Within DFT (LDA), CaHf₂O₆Sr (Imm2, #44) is found to have an average volume per atom of 12.6 Å³/atom.
CoNi₃Si₄ (Pm, #6) (+3% (100) biaxial strain) was studied in DFT-PBEsol, where its average volume per atom equals 12.1 Å³/atom.
Cd₂Hf (P6₃/mmc, #194) (+1% (0001) biaxial strain) was studied in PET-MAD-S 1.6 (machine-learned potential), where its average volume per atom equals 20.9 Å³/atom.
cubic lanthanum cobaltite (Pm3̄m, #221) was studied in DFT-PBEsol, where its average volume per atom equals 10.8 Å³/atom. In experiments on it, the volume is 11.15 Å³/atom (diffraction).
Within SevenNet-l3i5 (machine-learned potential), ordered Ge₁.₅Sn₁.₅N₄ (R3̄m, #166) is found to have an average volume per atom of 12.0 Å³/atom.
Within PET-OMat-S (machine-learned potential), AlPt (P6̄m2, #187) is found to have an average volume per atom of 15.2 Å³/atom.
chalcopyrite CuInSe2 (I-42d) (+1.5% uniaxial strain along [110]) was studied in MACE-MPA-0 (machine-learned potential), where its average volume per atom equals 25.6 Å³/atom. Experimentally, unstrained CuInSe2 (I-42d) has a volume of 24.30 Å³/atom (293 K, diffraction).
Within PET-OMat-S+D3(BJ) (machine-learned potential), AlB5N5As (Cm) is found to have an average volume per atom of 12.5 Å³/atom.
Cu₅Pt (C2/m, #12) was studied in WC, where its average volume per atom equals 12.1 Å³/atom.
tetragonal calcium chloride was studied in DFT-PBE, where its average volume per atom equals 29.5 Å³/atom. Experimentally, CaCl2 (Pnnm) has a volume of 28.09 Å³/atom (diffraction).
Hf₃S₈V (P3̄m1, #164) (+2% (0001) biaxial strain) was studied in rVV10, where its average volume per atom equals 22.2 Å³/atom.
Within PET-OMat-S (machine-learned potential), CuIn₂LiSe₄ (I4̄, #82) (-1% (001) biaxial strain) is found to have an average volume per atom of 25.9 Å³/atom.
Within DFT-PBEsol, Al₂Cu (C2/m, #12) is found to have an average volume per atom of 14.3 Å³/atom. Experimentally, Al2Cu (I4/mcm) has a volume of 14.96 Å³/atom (diffraction).
Within PET-OMAD-S (machine-learned potential), AgAlNbRu (F4̄3m, #216) is found to have an average volume per atom of 15.5 Å³/atom.
Bi₅GaIn₅Sb (Pmm2, #25) (-1% strain applied along the [010] axis) was studied in PBE+D3(BJ), where its average volume per atom equals 28.4 Å³/atom.
Within rVV10, alpha-tin monoxide (P4/nmm, #129) (+2% (001) biaxial strain) is found to have an average volume per atom of 19.1 Å³/atom. In the lab, unstrained SnO (P4/nmm) shows a volume of 18.13 Å³/atom (296 K, diffraction).
LaB4 (P4/mbm) was studied in DFT (LDA), where its average volume per atom equals 10.8 Å³/atom. Measurements on LaB4 (P4/mbm) find a volume of 11.21 Å³/atom (diffraction).
zinc-blende ZnS (F4̄3m, #216) was studied in SevenNet-l3i5 (machine-learned potential), where its average volume per atom equals 20.2 Å³/atom. In experiments on it, the volume is 19.84 Å³/atom (diffraction).
Within WC, 2H-silicon carbide (P6₃mc, #186) is found to have an average volume per atom of 10.4 Å³/atom. When it is measured, the volume is 10.34 Å³/atom (diffraction).
Ba₂FeMoSe₆ (I4/m, #87) (under 3 GPa pressure) was studied in DFT-PBEsol (remark: doubtful), where its average volume per atom equals 23.3 Å³/atom.
zinc-blende boron phosphide (+2.25% (001) biaxial strain) was studied in PET-OMat-S (machine-learned potential), where its average volume per atom equals 12.2 Å³/atom. Measurements on unstrained BP (F-43m) find a volume of 11.68 Å³/atom (diffraction).
Within DFT-PBE, SiTa (Cmmm, #65) is found to have an average volume per atom of 15.8 Å³/atom.
Within PET-OMat-S (machine-learned potential), tantala (Pmmn, #59) (+0.5% (100) biaxial strain) is found to have an average volume per atom of 14.2 Å³/atom. In experiments on unstrained Ta2O5 (Pmmm), the volume is 12.73 Å³/atom (diffraction).
Within PET-OMat-S+D3(BJ) (machine-learned potential), ordered AlSe₀.₇₅S₀.₂₅ (P3m1, #156) is found to have an average volume per atom of 23.7 Å³/atom.